First-principles data

Calculations on Hg3ZnSe4 (I-42m) with MS-B86bl yield an atomic volume of 28.1 Å³/atom.

In experiments on BeO (P42/mnm), the volume is 6.97 Å³/atom (diffraction). With Tersoff (force field), we obtain for beta-BeO an atomic volume of 7.9 Å³/atom.

Experimentally, Ga0.25Al0.75N (alloy, wurtzite, P63mc) has a band gap of 5.25 eV (film, 300 K, deep-UV photoluminescence). Calculations on ordered Ga0.25Al0.75N (P-43m, No. 215) (P = 20 GPa) with hybrid DFT (HSE06) yield a calculated E_gap of 4.75 eV.

With hybrid DFT (HSE06), we obtain for Cd2Pb2SSe3 (P3m1, No. 156) a calculated E_gap of 1.69 eV.